Simulation summary

Ba2CuNi3P8 (P-4m2), -3.6% uniaxial strain along [110]
functional: r²SCAN
average strain perpendicular to the loading direction: 1.201 %

AlB2-type chromium diboride (P6/mmm), biaxial ε∥ = +3%, (0001) plane
functional: PBEsol
remark: without LO-TO splitting
highest phonon wavenumber at q = 0 (without LO–TO splitting): 848 1/cm

HgZnSeTe (P1), P1 order with 58% unlike pairs
functional: HSE06
total energy with respect to the Cc-ordered phase: 7.845 meV atom⁻¹

Ba2RuFeS6 (Fm-3m)
functional: r²SCAN
remark: doubtful
volume: 22 A^3/atom

Pt5Cu7 (Cmmm)
functional: r²SCAN
volume: 13 A^3/atom

Pb2Hg2STe3 (C2/m)
functional: PBEsol
heat of formation: -0.2 eV atom⁻¹

Co2CuPtRu2Si6 (Pm)
functional: PBEsol
volume: 14 A^3/atom

Ni5CoCu4Bi2 (Cm)
functional: HISS
total magnetic moment per atom: 0.3 μ_B/atom

NbZrPt2S8 (C2/m)
functional: HSE06
computed energy band gap: 0.0 eV

C8H9NSe (P-1), +0.75% biaxial strain in the (001) plane
functional: HSEsol
computed minimum direct band gap: 2.867 eV

C4H3N3 (Pc), +1.5% uniaxial strain parallel to [001]
functional: LDA
remark: doubtful
electron effective mass: 3.57 m0

C2H8ClNOGe (P-1), pressure: 1.5 GPa
functional: HSE06+D3
computed minimum direct band gap: 5.524 eV

Ca2MgRu2 (Immm)
functional: r²SCAN
Debye temperature from elastic constants: 314.3 K

Fe7Ir (I4/mmm)
functional: SevenNet-0 (machine-learned potential)
bulk modulus B0: 217 GPa

dry ice (carbon dioxide), pressure: 2 GPa
functional: r2SCAN+D3(BJ)
volume: 12 A^3/atom
measured: CO2 (Pa-3) at ambient pressure: volume 14.82 Å³/atom (150 K, diffraction)

Hf2CN (I4_1/amd)
functional: revTPSS
remark: doubtful: it includes the strain energy of another functional's geometry
total energy with respect to the Pmm2-ordered phase: -9.013 meV atom⁻¹